Computed values

Within r²SCAN, Mg3Zn2CdO6 (Pm) (uniaxial [010] strain of -0.8%) is found to have a volume of 12.5 Å³ per atom.
tetragonal BaO2 (I4/mmm) was studied in vdW-DF-cx, where its volume equals 16.5 Å³ per atom. Experiment gives BaO2 (I4/mmm) a volume of 16.33 Å³/atom (diffraction).